{"compound": "AgZnBa2N", "space_group": "P4/mmm, #123", "method": "r²SCAN", "calculated band gap [eV]": 0.00}
{"compound": "InSc2Zn", "space_group": "Pmmm, #47", "method": "HSE06", "calculated band gap [eV]": 0.00}
{"compound": "Au3Ni", "space_group": "P4/mmm, #123", "system": "-4.5% biaxial (001) strain at constant perpendicular cell length", "method": "GGA-PBEsol", "calculated band gap [eV]": 0.00}
{"compound": "AlGa3P2Sb2", "space_group": "P3m1, #156", "system": "lattice fixed to that of Ga3AlP2As2", "method": "N12-SX", "calculated band gap [eV]": 0.55}
{"compound": "Ti3Te4", "space_group": "R-3m, #166", "method": "r²SCAN", "calculated band gap [eV]": 0.00}
{"compound": "GaZnCoCu", "space_group": "F-43m, #216", "method": "HSE03", "calculated band gap [eV]": 0.00}
{"compound": "Ag3ZnPt4La2", "space_group": "C222, #21", "system": "(100) plane strained biaxially by +2%", "method": "HSE06", "calculated band gap [eV]": 0.00}
{"compound": "AlGaIn2As3P", "space_group": "Cm, #8", "method": "HSE06", "calculated band gap [eV]": 1.28}
{"compound": "PtTe", "space_group": "R-3m, #166", "system": "uniaxial strain ε = -2.4% along [1-100]", "method": "r2SCAN+rVV10", "calculated band gap [eV]": 0.00, "experiment": "unstrained PtTe (R-3m): band gap = 0 eV (a metal, no gap)"}
{"compound": "AlNi2Mo", "space_group": "P4/mmm, #123", "system": "shear strain of +3% between the [110] and [001] directions", "method": "HSE06", "calculated band gap [eV]": 0.00}
{"compound": "Si5CGe4", "space_group": "R3m", "system": "-2% uniaxial strain along [0001]", "method": "GGA-PBEsol", "calculated band gap [eV]": 0.00}
{"compound": "tetragonal rutile SnO2", "system": "uniaxial strain ε = +3.6% along [001]", "method": "QSGW", "calculated band gap [eV]": 3.61, "experiment": "unstrained SnO2 (P42/mnm): band gap = 3.47 eV (298 K)"}
{"compound": "ScPtCo2", "space_group": "P4/mmm", "system": "at 10 GPa", "method": "PBEsol+DMFT", "calculated band gap [eV]": 0.00}
{"compound": "CdBaPH", "space_group": "P63mc, #186", "system": "lattice fixed to that of BaCaPH", "method": "r²SCAN", "calculated band gap [eV]": 0.94}
{"compound": "CdI2-type HfSe2", "method": "HSE06+D3", "calculated band gap [eV]": 1.15, "experiment": "band gap = 1.13 eV (CdI2 type, indirect, optical absorption)"}
{"compound": "K2RbFrOI2", "space_group": "I4mm, #107", "method": "DD-RSH-CAM", "calculated band gap [eV]": 4.12}
{"compound": "2H-SnS2", "space_group": "P-3m1", "method": "LDA (VWN)", "calculated band gap [eV]": 1.25, "experiment": "band gap = 2.3 eV (hexagonal)"}
{"compound": "In2YLaO6", "space_group": "Pmn21, #31", "method": "DD-r2SCANH", "calculated band gap [eV]": 5.23}
{"compound": "ordered Cd0.2Zn0.8O", "space_group": "R3m, #160", "system": "(0001) plane strained biaxially by +3%", "method": "HSE06", "calculated band gap [eV]": 1.78}
{"compound": "AuAg2In", "space_group": "I-4m2", "method": "HSE06", "calculated band gap [eV]": 0.00}
{"compound": "Co4As2P2SeS3", "space_group": "P1", "method": "HSE06", "calculated band gap [eV]": 1.81}
{"compound": "Mo3C2", "space_group": "C2/m", "method": "HSE06", "calculated band gap [eV]": 0.00, "experiment": "Mo3C2 (phase not stated): band gap = 0 eV (metallic, no gap)"}
{"compound": "GaN", "space_group": "R3m", "system": "on the lattice of AlN", "method": "PBE0+SOC", "calculated band gap [eV]": 4.42, "experiment": "unstrained GaN (P63mc): band gap = 3.4 eV (bulk)"}
{"compound": "In3Sc6CdMg2", "space_group": "C2/m, #12", "method": "HISS", "calculated band gap [eV]": 0.00}